formula  space group  case  functional  remark  result  experimental value
ordered In0.5Al0.5P  P3m1, no. 156  uniaxial [0001] strain of -0.75%  PBEsol on HSE06 bands+SOC  -  isotropically averaged electron mobility μ_e at 300 K 153.2 cm²/(V s); electron mobility along the stress direction at 300 K 141.3 cm²/(V s); electron mobility μ_e at 300 K averaged over directions normal to the stress axis 159.2 cm²/(V s); orientation-averaged mobility of holes at 300 K 145.8 cm²/(V s); μ_p (∥ stress, 300 K) 80.04 cm²/(V s); average hole mobility perpendicular to the stress at 300 K 178.7 cm²/(V s)  In0.5Al0.5P (alloy, F-43m): electron mobility = 400 cm²/(V s) (1e+17 carriers per cm³, 300 K, n-type, Se-doped)
MgAs2  I4122  -  PBEsol on HSE06 bands+SOC  -  isotropically averaged electron mobility μ_e at 300 K 836.7 cm²/(V s); mobility of electrons within the basal plane at T = 300 K 754.8 cm²/(V s); electron mobility parallel to c at 300 K 1001 cm²/(V s); orientation-averaged mobility of holes at 300 K 216.7 cm²/(V s); in-plane (ab) hole mobility at 300 K 159.8 cm²/(V s); c-axis μ_p at 300 K 330.7 cm²/(V s)  -
half-Heusler NbRuSb  F-43m, no. 216  -  PBEsol on HSE06 bands+SOC  -  isotropically averaged electron mobility μ_e at 300 K 419.0 cm²/(V s); orientation-averaged mobility of holes at 300 K 110.7 cm²/(V s)  -
LiYPdSn  F-43m, no. 216  -  PBEsol on HSE06 bands+SOC  -  isotropically averaged electron mobility μ_e at 300 K 79.35 cm²/(V s); orientation-averaged mobility of holes at 300 K 409.5 cm²/(V s)  -
GaAlAsSb  P3m1, no. 156  biaxially strained by -2.4% in the (0001) plane  PBEsol on HSE06 bands+SOC  -  isotropically averaged electron mobility μ_e at 300 K 279.9 cm²/(V s); average in-plane electron mobility at 300 K (strain plane) 245.0 cm²/(V s); electron mobility perpendicular to the strained plane at 300 K 349.8 cm²/(V s); orientation-averaged mobility of holes at 300 K 1454 cm²/(V s); ⟨μ_h⟩ in the strained plane (300 K) 2033 cm²/(V s); μ_h (300 K, perpendicular to the strained plane) 295.7 cm²/(V s)  -
B3 BeSe  -  -  PBEsol on HSE06 bands+SOC  -  isotropically averaged electron mobility μ_e at 300 K 534.0 cm²/(V s); orientation-averaged mobility of holes at 300 K 267.2 cm²/(V s)  -
Ga2AlP2As  I-4m2, no. 119  biaxially strained by -1.5% in the (001) plane  PBEsol on HSE06 bands+SOC  -  isotropically averaged electron mobility μ_e at 300 K 370.2 cm²/(V s); average in-plane electron mobility at 300 K (strain plane) 318.3 cm²/(V s); electron mobility perpendicular to the strained plane at 300 K 474.0 cm²/(V s); orientation-averaged mobility of holes at 300 K 414.6 cm²/(V s); ⟨μ_h⟩ in the strained plane (300 K) 458.7 cm²/(V s); μ_h (300 K, perpendicular to the strained plane) 326.5 cm²/(V s)  -
Mg2Si  Fm-3m  +1% biaxial strain in the (111) plane  PBEsol on HSE06 bands+SOC  -  isotropically averaged electron mobility μ_e at 300 K 483.2 cm²/(V s); average in-plane electron mobility at 300 K (strain plane) 561.2 cm²/(V s); electron mobility perpendicular to the strained plane at 300 K 327.1 cm²/(V s); orientation-averaged mobility of holes at 300 K 200.0 cm²/(V s); ⟨μ_h⟩ in the strained plane (300 K) 102.7 cm²/(V s); μ_h (300 K, perpendicular to the strained plane) 394.5 cm²/(V s)  unstrained Mg2Si (Fm-3m): electron mobility = 405 cm²/(V s) (300 K, Hall mobility), hole mobility = 65 cm²/(V s) (300 K, Hall mobility)
SnPtS4  P-3m1, no. 164  -  PBEsol on HSE06 bands+SOC  -  isotropically averaged electron mobility μ_e at 300 K 101.8 cm²/(V s); mobility of electrons within the basal plane at T = 300 K 119.0 cm²/(V s); electron mobility parallel to c at 300 K 67.44 cm²/(V s); electron mobility along the stress direction at 300 K 119.0 cm²/(V s); electron mobility μ_e at 300 K averaged over directions normal to the stress axis 93.22 cm²/(V s); orientation-averaged mobility of holes at 300 K 14.70 cm²/(V s)  -
ordered In0.5Ga0.5N  R-3m, no. 166  biaxially strained by +1.6% in the (10-10) plane  PBEsol on HSE06 bands+SOC  doubtful  isotropically averaged electron mobility μ_e at 300 K 424.8 cm²/(V s); average in-plane electron mobility at 300 K (strain plane) 407.5 cm²/(V s); electron mobility perpendicular to the strained plane at 300 K 459.5 cm²/(V s)  -
cubic CsK2Sb  -  -  PBEsol on HSE06 bands+SOC  -  isotropically averaged electron mobility μ_e at 300 K 233.7 cm²/(V s); average in-plane electron mobility at 300 K (strain plane) 233.7 cm²/(V s); electron mobility perpendicular to the strained plane at 300 K 233.7 cm²/(V s)  -
wurtzite CdSe  P6_3mc, no. 186  -  PBEsol on HSE06 bands+SOC  -  isotropically averaged electron mobility μ_e at 300 K 705.1 cm²/(V s); mobility of electrons within the basal plane at T = 300 K 697.1 cm²/(V s); electron mobility parallel to c at 300 K 721.0 cm²/(V s); orientation-averaged mobility of holes at 300 K 38.10 cm²/(V s); in-plane (ab) hole mobility at 300 K 40.38 cm²/(V s); c-axis μ_p at 300 K 33.56 cm²/(V s)  electron mobility = 650 cm²/(V s) (300 K, undoped), electron mobility = 650 cm²/(V s) (298 K), hole mobility = 75 cm²/(V s) (single crystal, 298 K, drift mobility, semi-insulating, vapour-grown, transient EBC time-of-flight), hole mobility = 50 cm²/(V s) (300 K), hole mobility = 75 cm²/(V s) (hexagonal (α))
Sc2InGaN4  P3m1, no. 156  -  PBEsol on HSE06 bands+SOC  -  isotropically averaged electron mobility μ_e at 300 K 436.0 cm²/(V s); mobility of electrons within the basal plane at T = 300 K 535.9 cm²/(V s); electron mobility parallel to c at 300 K 236.1 cm²/(V s); electron mobility along the stress direction at 300 K 236.1 cm²/(V s); electron mobility μ_e at 300 K averaged over directions normal to the stress axis 535.9 cm²/(V s); orientation-averaged mobility of holes at 300 K 20.41 cm²/(V s)  -
MgZn2O3  P3m1, no. 156  -  PBEsol on HSE06 bands+SOC  -  isotropically averaged electron mobility μ_e at 300 K 256.8 cm²/(V s); mobility of electrons within the basal plane at T = 300 K 253.7 cm²/(V s); electron mobility parallel to c at 300 K 263.0 cm²/(V s); average in-plane electron mobility at 300 K (strain plane) 253.7 cm²/(V s); electron mobility perpendicular to the strained plane at 300 K 263.0 cm²/(V s)  -
TiSiC2  P-4m2, no. 115  at 4.5 gigapascals  PBEsol on HSE06 bands+SOC  doubtful: the differences between the cells may be largely numerical noise or rounding  isotropically averaged electron mobility μ_e at 300 K 963.1 cm²/(V s); mobility of electrons within the basal plane at T = 300 K 618.9 cm²/(V s); electron mobility parallel to c at 300 K 1652 cm²/(V s)  -
ScAlN2  R3m  -2% biaxial strain in the (11-20) plane  PBEsol on HSE06 bands+SOC  -  isotropically averaged electron mobility μ_e at 300 K 44.83 cm²/(V s); average in-plane electron mobility at 300 K (strain plane) 44.03 cm²/(V s); electron mobility perpendicular to the strained plane at 300 K 46.44 cm²/(V s)  -